vdW-DF3-opt1 run on Au1 Ba2 P1 [No. 166] (remark: doubtful: it includes the strain energy of another functional's geometry) finished: heat of formation = -0.91 eV/atom
rev-vdW-DF2 run on Nb1 Ru1 Ti1 W1 [No. 47] finished: V/N = 15.8 Å³ per atom
DFT-r2SCAN run on B1 Li1 N2 Na2 [No. 139] (remark: doubtful) finished: direction-averaged hole mass m_h (harmonic mean) = 2.688 m0
DFT-PBEsol run on Cd3 Se2 Te1 [No. 156], ε_biax = -1.5% in the (0001) plane finished: V/N = 29.6 Å³ per atom
PBEsol+SOC run on Co2 Mn1 Zn4 [No. 166] finished: calculated band gap E_g = 0.00 eV
MS-PBEl run on monoclinic BaBiO3 [No. 12] finished: heat of formation = -1.76 eV/atom
HSE03+SOC run on Ti2GeSi3 [C2] finished: mean density of states in a window of roughly ±0.2 eV centred on E_F = 0.309 states/eV per atom
DFT (LDA) run on HfS2 [Fd-3m] finished: ΔE vs. 1T structure = 13.28 meV per atom
rVV10 run on Bi1 F4 O4 P3 [No. 1] finished: VRH shear modulus G = 11.95 GPa, modulus of elasticity (Hill average) = 30.27 GPa, VRH Poisson's ratio = 0.266
BEEF-vdW run on Ag3SbTe4 [I-42m] finished: mean density of states in a window of roughly ±0.2 eV centred on E_F = 0.274 states/eV per atom
HSE06+BSE run on SiGeO4 [P1], -0.5% biaxial strain in the (100) plane finished: E_b^exc of the direct-exciton ground state = 1.165 eV, excitation energy of the lowest-lying bright excitonic state = 5.440 eV, BSE refractive index at 589 nm = 1.711
DFT-PBEsol run on Cd2 Mg1 S2 Te1 [No. 44] finished: heat of formation = -0.74 eV/atom
DFT-r2SCAN run on Ba1 Bi1 F1 Mg1 [No. 129], ε_biax = -1% in the (001) plane finished: E_strain = 1.182 meV per atom, average in-plane normal stress (+ tensile, − compressive) = -0.711 GPa
r2SCAN+rVV10 run on S2 V3 [No. 139] finished: V/N = 14.6 Å³ per atom
DFT (LDA) run on TaRuRh2 [P4/mmm] finished: mean density of states in a window of roughly ±0.2 eV centred on E_F = 0.785 states/eV per atom, average Fermi velocity = 4.759 10⁵ m/s
DFT-HSE06 run on Hf2 Nb1 O8 Y1 [No. 82], at the lattice parameters of ScHf2NbO8 finished: average nearest-neighbor distance ⟨d_NN⟩ = 1.977 Å, average of the 4 shortest interatomic distances from the Y site = 2.213 Å
DD-r2SCANH run on Ir1 Si1 Ta1 [No. 216], ε_biax = -2.25% in the (001) plane finished: calculated min. direct gap = 1.779 eV
r2SCAN+D3(BJ) run on Bi1 In1 S1 [No. 12] finished: length of lattice vector a = 12.47 Å, b = 4.082 Å, cell length c = 7.853 Å, ρ = 6.537 g cm⁻³, average nearest-neighbor distance ⟨d_NN⟩ = 2.663 Å, mean interatomic distance between indium and its 4 nearest neighbouring atoms = 2.644 Å
HSEsol run on Au1 Ca4 Zn1 [No. 123] finished: calculated band gap E_g = 0.00 eV
r2SCAN+SOC run on Ti2TaMoNb2C6 [C2] (remark: doubtful: the cell and its end members may not have kept one structure) finished: mixing energy relative to TiTaNbC3 and TiMoNbC3 in the Imm2 structure = -3.665 meV per atom
PET-OMat-S (machine-learned potential) run on TiZrIn [P63/mmc] finished: V/N = 20.6 Å³ per atom
M11 run on CuAlTe2 [I-42d], -1.6% biaxial strain in the (001) plane finished: calculated min. direct gap = 6.546 eV [lab value: unstrained CuAlTe2 (I-42d): band gap 2.06 eV]
PET-OMAD-S (machine-learned potential) run on ordered Zr0.5Ti2.5Te2 [No. 65] (remark: doubtful: it includes the strain energy of another functional's geometry) finished: mixing energy relative to Zr3Te2 and Ti3Te2 in the I4/mmm structure = 24.13 meV per atom
DFT-PBEsol run on Au3Ga2B [Pmm2] (remark: without LO-TO splitting) finished: top zone-centre optical mode = 403 cm⁻¹
optB86b-vdW run on NbNiSi2 [P4/nmm] (remark: doubtful: it includes the strain energy of another functional's geometry) finished: heat of formation = -0.57 eV/atom
DFT (LDA) run on MgSnN2 [I-42d] finished: calculated min. direct gap = 1.066 eV [lab value: MgSnN2 (alloy, Fm-3m): band gap 2.3 eV]
DFT-HSE06 run on monoclinic InTaO4, ε_biax = +0.5% in the (001) plane finished: longest center-to-vertex distance in the In coordination polyhedron = 2.246 Å, strain component in the direction normal to (001) = -0.444 %
DFT-HSE06 run on Pb2 Ru1 [No. 140], pressurized to 3 GPa finished: calculated band gap E_g = 0.00 eV
DFT-HSE06 run on Cu2InAlSe3S [P1] finished: calculated band gap E_g = 1.64 eV
DFT-PBEsol run on Fe2 La2 Mn1 Rh1 Si4 [No. 21] finished: mean interatomic distance between manganese and its 4 nearest neighbouring atoms = 2.263 Å
DFT-PBEsol run on chalcopyrite InGaP2 [I-42d] finished: V/N = 22.6 Å³ per atom
PET-OMAD-S+D3(BJ) (machine-learned potential) run on Al1 Br1 I2 [No. 2] (remark: without LO-TO splitting) finished: top zone-centre optical mode = 421 cm⁻¹